Simulation summary

| formula | symmetry | case | method | remark | result | observed |
|---|---|---|---|---|---|---|
| Ta3Pb | I-42m, no. 121 | (110) biaxial strain, ε = -4.5% | PBEsol | - | atomic volume 19.1 Å3/atom | - |
| LiEuBi | P63/mmc | on the lattice of LiBaBi | HSE06 | doubtful | computed E_gap 0.44 eV | - |
| SnSi5C6 | P-4m2, no. 115 | - | GFN1-xTB (tight binding) | - | bulk modulus 197 GPa | - |
| Sr2AuIn | Amm2, no. 38 | - | r2SCAN | - | transverse acoustic velocity vT in polycrystalline form 1.408 km/s; Debye temperature from elastic constants 147.1 K | - |
| ZrCo6Ge4Si2 | P-6m2, no. 187 | (0001) biaxial strain, ε = +1% | PBEsol | - | D(E) averaged from about 0.4 eV below to about 0.4 eV above EF 0.704 states/eV per atom; strain energy per atom 2.768 meV atom⁻¹; average in-plane stress (σxx + σyy)/2 (tensile > 0) 3.613 GPa | - |
| HfTiNi2Ge4 | P4mm | - | HSE06 | - | D(E) averaged from about 0.2 eV below to about 0.2 eV above EF 0.425 states/eV per atom; VRH shear modulus G 68.89 GPa; Young's modulus E in the Hill approximation 176.2 GPa; elastic modulus C11 209.3 GPa; elastic modulus C12 82.39 GPa; elastic modulus C13 103.1 GPa | - |
| SnSb3 | I4/mmm | - | r2SCAN | - | ρ 6.894 g/cc; mean nearest-neighbour (NN) spacing 3.062 Å; unit-cell parameter a 4.363 Å; cell parameter along the c axis 12.25 Å; minimum nearest-neighbour distance for Sn 3.062 Å | - |
| AgGaSe2 | P-4m2 | - | r2SCAN | - | VRH shear modulus G 18.36 GPa; Young's modulus E in the Hill approximation 49.87 GPa; elastic modulus C11 94.21 GPa; elastic modulus C12 27.55 GPa; elastic modulus C13 49.77 GPa | - |
| Mg2GdPd | I4/mmm, no. 139 | - | HSE06 | - | E_form -0.31 eV per atom | - |
| Ag2Se3 | Immm, no. 71 | - | MGGAC | - | D(E) averaged from about 0.2 eV below to about 0.2 eV above EF 0.245 states/eV per atom | - |
| BaCoRh4P2 | Immm, no. 71 | - | PET-OMat-S (machine-learned potential) | - | E_form -0.57 eV per atom | - |
| ZrIr7 | Fm-3m, no. 225 | - | r2SCAN | - | D(E) averaged from about 0.2 eV below to about 0.2 eV above EF 0.700 states/eV per atom | - |
| half-Heusler YNiBi | F-43m, no. 216 | (001) biaxial strain, ε = +1% | PET-OMat-S+D3(BJ) (machine-learned potential) | - | atomic volume 22.2 Å3/atom | - |
| BeTl2GeTe4 | I-42m | I-42m order with 33% unlike pairs | HSE06 | - | D(E) averaged from about 0.4 eV below to about 0.4 eV above EF 0.189 states/eV per atom | - |
| MgGa2SiAs4 | Fmm2 | - | PET-OMAD-S (machine-learned potential) | - | atomic volume 23.1 Å3/atom | - |
| K3AlF6 | Fm-3m, no. 225 | initial space group: Immm | PBEsol | - | atomic volume 15.7 Å3/atom | - |
| Cs2HI | P4/mbm, no. 127 | - | PBEsol | - | effective mass of electrons 0.60 m₀ | - |
| Cu7Pb | Fm-3m, no. 225 | - | LDA | - | E_form 0.20 eV per atom | - |
| CaRuO4 | I4_1/amd, no. 141 | (001) biaxial strain, ε = -3% | PBEsol | - | atomic volume 14.0 Å3/atom | - |
| KCoF3 | P4/mmm, no. 123 | ε_[001] = +1.5%, uniaxial | r²SCAN+rVV10 | - | D(E) averaged from about 0.4 eV below to about 0.4 eV above EF 0.688 states/eV per atom; maximum site-projected spin moment 2.733 Bohr magnetons | unstrained KCoF3 (P4/mmm): ordered moment = 3.33 μB (powder, for Co, neutron diffraction) |
| C6BrI2N3O6 | C2 | - | rVV10 | - | avg. 1NN shell distance (Br site) 1.896 Å | - |
| NiAgCu2In2 | P3m1, no. 156 | - | HSE06 | - | bulk modulus 107 GPa | - |
| RuCoNi2Si8 | R-3m, no. 166 | at 9 GPa | r²SCAN+rVV10+SOC | - | D(E) averaged from about 0.4 eV below to about 0.4 eV above EF 0.228 states/eV per atom | - |
| ordered CuIn0.5Ga0.5SeTe | C2, no. 5 | - | HSE06 | - | computed E_gap 0.93 eV | - |